DFT results

Formula  Symmetry  System  Functional  Remark  Result  lab value
PbTiO3  Cmc21  -  HSE06  -  cell volume per atom 17 Å³ per atom  PbTiO3 (P4mm): volume = 12.68 Å³/atom (298 K, diffraction)
Y3InN2  P63/mmc  -  rev-vdW-DF2  -  cell volume per atom 19 Å³ per atom  -
ordered Hf0.5Ti0.5Ge2  F222  -  r2SCAN  -  rigidity modulus 87 GPa; Young's modulus 211 GPa  -
Ti4SiC3(01-18) slab  R-3m  -  r2SCAN  -  surface energy σ 1.7 J/m2  -
SiP2O7  P63/m  -  r2SCAN  -  electron effective mass m* 0.53 m0  -
paramontroseite VO2  Pnma  -  r²SCAN+U  -  bulk modulus K 146 GPa  VO2 (monoclinic M1, P21/c): bulk modulus = 194 GPa (single crystal, 300 K, single-crystal XRD equation of state)
Pt2AuIn3Sn3  P3m1  -  r²SCAN+rVV10, for the best-conducting or the mean polarisation  above a zero of ε1 at 1.61 eV that is too damped to count  lowest plasmon excitation energy (polarization-averaged or polarized along the best-conducting direction) 13.43 eV  -
ordered SnTe0.25Se0.75  Pm  temperature: 900, bands: hse06, carriers: electrons, doping: 19  AMSET without the carriers' screening of phonons (r²SCAN's bands fitted to HSE06's, with spin-orbit coupling)  -  electron mobility at 900 K (AMSET) 42 cm²/Vs; μe (AMSET, 900 K, second-best axis) 41 cm²/Vs; POP share of the total electron scattering rate at 900 K (pure crystal) 87 %; 1/τ_POP (electrons, pure crystal, 900 K) 115.9 per ps; AMSET-calculated mobility at 900 K for an electron concentration of 10¹⁹ cm⁻³ 40 cm²/Vs; AMSET n-type conductivity at 900 K for n = 10¹⁹ cm⁻³ 65 S/cm  -
Tl5VO5  P1  no spin  r²SCAN+rVV10  -  bulk modulus K 30 GPa  -
Cs8KYZr3As8  C2  -  r2SCAN  -  E_form -0.9 eV per atom  -
CsSb2O6(411) slab  Fd-3m  -  r²SCAN+rVV10  -  surface energy σ 0.8 J/m2  -
Nd7Mn9O28  Pm  temperature: 300  r2SCAN  without scattering by spins  lattice thermal conductivity along the most conductive direction at 300 K (BTE, r2SCAN) 4.44 W m-1 K-1; isotopically pure average lattice thermal conductivity at 300 K (r2SCAN, BTE) 3.96 W m-1 K-1; lattice thermal conductivity κa at 300 K from r2SCAN BTE calculations 4.18 W m-1 K-1; κ_lat,b (300 K, BTE, r2SCAN) 3.53 W m-1 K-1; c-axis lattice thermal conductivity at 300 K from the Boltzmann transport equation with r2SCAN 4.05 W m-1 K-1  -